Computed values

Experiment gives Ge (Fd-3m) a volume of 22.64 Å³/atom (298 K, diffraction). Calculations on 4H-germanium (relaxed from P63/mmc) with PBEsol yield a mean atomic volume of 23.0 Å3/atom.
Calculations on B20 CoSi (space group P213) (-1.5% biaxial strain in the (001) plane) with WC yield a mean atomic volume of 10.4 Å3/atom.
With PET-OMat-S (machine-learned potential), we obtain for MgTi11Si8 (space group P4/m, tetragonal) a mean atomic volume of 15.4 Å3/atom.
Calculations on rock-salt SnP (space group Fm-3m) with PBE yield a mean atomic volume of 21.8 Å3/atom.
Calculations on SiGe (space group P63/mmc) with r2SCAN yield a mean atomic volume of 17.8 Å3/atom.
Calculations on InGa3Al2N6 (space group P-4m2, tetragonal) with PET-OMat-S (machine-learned potential) yield a mean atomic volume of 12.0 Å3/atom.
Calculations on TaVCN (space group Cm, monoclinic) with PET-MAD-S 1.6 (machine-learned potential) yield a mean atomic volume of 10.1 Å3/atom.
Measurements on Si3N4 (P63/m) find a volume of 10.42 Å³/atom (diffraction). With PET-OMat-S (machine-learned potential), we obtain for beta-trisilicon tetranitride a mean atomic volume of 10.6 Å3/atom.
With PBE+U, we obtain for Ca2V3O8 (space group C2/m, monoclinic) a mean atomic volume of 12.5 Å3/atom.
With MACE-MPA-0 (machine-learned potential), we obtain for BaSrNb2O6 (space group P4/mmm, tetragonal) a mean atomic volume of 13.9 Å3/atom.
Experimentally, Pt2Si (I4/mmm) has a volume of 15.49 Å³/atom (diffraction). Calculations on diplatinum silicide (Pt2Si) (space group Pnnm, orthorhombic) with PBEsol yield a mean atomic volume of 14.9 Å3/atom.
In the lab, GeO2 (P3221) at ambient pressure shows a volume of 13.53 Å³/atom (diffraction). With PBE, we obtain for germanium(IV) oxide (GeO2) (space group P3_221, trigonal) (pressure: 9 GPa) a mean atomic volume of 12.0 Å3/atom.
With rSCAN, we obtain for La2Au2GeIn (space group P3m1, trigonal) a mean atomic volume of 25.3 Å3/atom.
Calculations on LaYAl2O6 (space group R32, rhombohedral) with MACE-MPA-0 (machine-learned potential) yield a mean atomic volume of 10.8 Å3/atom.
When Ca2Ge (P63mc) at ambient pressure is measured, the volume is 31.39 Å³/atom (diffraction). With PET-MAD-S 1.6 (machine-learned potential), we obtain for dicalcium germanide (Ca2Ge) (space group P6_3/mmc, hexagonal) (pressure: 8 GPa) a mean atomic volume of 22.7 Å3/atom.
When Nb3Ir (Pm-3n) is measured, the volume is 16.89 Å³/atom (diffraction). Calculations on Nb3Ir (space group Pm-3n) with PET-MAD-S 1.6 (machine-learned potential) yield a mean atomic volume of 17.1 Å3/atom.
In the lab, GeS (Pnma) shows a volume of 20.54 Å³/atom (diffraction). Calculations on orthorhombic germanium(II) sulfide (space group Pnma, orthorhombic) with vdW-DF-C09 yield a mean atomic volume of 20.1 Å3/atom.
With PBE, we obtain for Ce2Al2GeSi (space group Imm2, orthorhombic) (uniaxial strain ε = +1% along [001]) a mean atomic volume of 22.1 Å3/atom.
Calculations on LaYHf2O7 (space group Imma) (-0.5% biaxial strain in the (100) plane) with PBEsol yield a mean atomic volume of 13.2 Å3/atom.
With PBE+U, we obtain for GdAu4C4 (space group P42/nnm) a mean atomic volume of 19.3 Å3/atom.
Experimentally, Au (Fm-3m) has a volume of 16.96 Å³/atom (diffraction). Calculations on Au (space group Fm-3m) with WC yield a mean atomic volume of 17.1 Å3/atom.
Calculations on Ta4CN3 (space group R-3m, rhombohedral) (pressure: 2.5 GPa) with PBEsol yield a mean atomic volume of 10.6 Å3/atom.
Calculations on Mg2CdZnSe4 (space group Pm, monoclinic) (uniaxial strain ε = -1% along [100]) with PET-MAD-S 1.6 (machine-learned potential) yield a mean atomic volume of 25.9 Å3/atom.
With BLYP, we obtain for InAl3P2As2 (space group Pmm2, orthorhombic) (pressure: 1.5 GPa) a mean atomic volume of 24.3 Å3/atom.